| formula | space group | case | functional | remark | result | measured |
|---|---|---|---|---|---|---|
| CuPt-ordered In2AsSb | R3m | - | PBEsol | - | density of states within about 0.4 eV of the Fermi energy 0.054 states/eV per atom | - |
| Sn$_2$Co$_3$Mn$_3$ | Amm2 | titanium substitutional on manganese ($\mathrm{Ti_{Mn}}$) (site 1 of 2), 8.33% Ti substitution | PBEsol | - | density of states within about 0.4 eV of the Fermi energy 1.114 states/eV per atom; degree of spin polarisation around E$_F$ -33.49 %; total spin magnetic moment of the cell 43.15 μB; maximum atom-resolved spin moment 2.634 μB | - |
| IrCo$_3$ | Pm-3m | - | PBE | - | density of states within about 0.4 eV of the Fermi energy 1.379 states/eV per atom; degree of spin polarisation around E$_F$ -21.36 %; maximum atom-resolved spin moment 1.460 μB | - |
| AlGaNAs | Pmm2 | - | r2SCAN | doubtful: the average over energy may be far from the value at the Fermi level itself, and can even change the other way | density of states within about 0.4 eV of the Fermi energy 0.081 states/eV per atom | - |
| YCI | - | two-dimensional crystal | optB86b-vdW | - | density of states within about 0.4 eV of the Fermi energy 0.261 states/eV per atom | - |
| cobalt metal | Fm-3m | - | LDA | - | density of states within about 0.4 eV of the Fermi energy 1.299 states/eV per atom; degree of spin polarisation around E$_F$ -45.77 %; maximum atom-resolved spin moment 1.607 μB | Co (cubic close-packed (fcc), nanocrystalline, Fm-3m): ordered moment 1.8 μB (film, 21.6 nm, for Co, 300 K, SQUID magnetometry) |
| Zr$_2$SSe$_2$Te | P3m1 | - | r2SCAN | - | density of states within about 0.4 eV of the Fermi energy 0.320 states/eV per atom | - |
| LiIr3 | Imm2 | Pd substituting for Ir (next to 8 Ir and 4 Li), 6.67% Pd | PBEsol | - | density of states within about 0.4 eV of the Fermi energy 0.660 states/eV per atom | - |
| 1T-platinum(IV) selenide | - | - | r2SCAN | doubtful: the average over energy may be far from the value at the Fermi level itself, and can even change the other way | density of states within about 0.4 eV of the Fermi energy 0.215 states/eV per atom | - |
| Co$_3$FeB$_2$ | Fmm2 | ruthenium substitutional on iron ($\mathrm{Ru_{Fe}}$), 1 of 6 replaced | PBE | - | density of states within about 0.4 eV of the Fermi energy 0.944 states/eV per atom; degree of spin polarisation around E$_F$ -45.76 %; total spin magnetic moment of the cell 30.08 μB; maximum atom-resolved spin moment 2.123 μB | - |
| Zr2CN | P-3m1 | P substituting for C (site 2 of 2), 1 in 9 | LAK | - | density of states within about 0.4 eV of the Fermi energy 0.245 states/eV per atom | - |
| Hf3NbC4 | R-3m | - | r2SCAN | - | density of states within about 0.4 eV of the Fermi energy 0.211 states/eV per atom | - |